First-principles data

Within PBEsol, HgZnSSe [P3m1] (+1% biaxial strain in the (11-20) plane, other dimensions held) is found to have a ⟨dNN⟩ of 2.457 Å, a distance from sulfur to the closest atom in its first coordination shell of 2.424 Å and a maximum distance from S to its first-shell neighbors of 2.524 Å.

B2 RuZr [#221] was studied in LAK, where its atomic volume equals 18.2 Å^3/atom. In the lab, RuZr (Pm-3m) shows a volume of 17.21 Å³/atom (diffraction).

Within SevenNet-0 (machine-learned potential), Al8Cu3Ni2Co3 [#25] (pressurized to 10 GPa) is found to have an atomic volume of 11.7 Å^3/atom.

CoAgYF6 [#150] was studied in PBE+U, where its net magnetization equals 0.33 μ_B/atom.